formula; symmetry; system; functional; remark; result; experiment
rhombohedral VTiCN; R3m; -; AM05; -; volume per atom 9.1 A^3/atom; -
B1 LiH; -; -1.2% equibiaxial strain in (111); GW (G₀W₀@PBE); -; computed E_g^dir 4.799 eV; -
TiRuIr2O8; Cmm2; +1.6% uniaxial strain along [010]; DFT (PBEsol); -; density of states within about 0.4 eV of the Fermi energy 0.494 states/eV per atom; -
AlBiSc2O6; R32; -; r2SCAN meta-GGA; -; CBM effective mass 0.95 mₑ; -
InGaN2; P3m1; at 6 GPa; DFT (PBE); -; computed E_g 0.34 eV; In0.5Ga0.5N (alloy, wurtzite, P63mc): band gap = 1.75 eV (film, 295 K, optical absorption)
PbSrTiSnO6; P4/mmm; -; MACE-MPA-0 (machine-learned potential); -; E_f -2.39 eV per atom; -
tetragonal CoPdSi₂; P4mm; -; PET-OMat-S (machine-learned potential); without LO-TO splitting; highest optical phonon frequency at Γ 372 cm-1; -
hexagonal TaMoSe₄; P6̄m2; -; r2SCAN meta-GGA; -; density of states within about 0.2 eV of the Fermi energy 0.409 states/eV per atom; -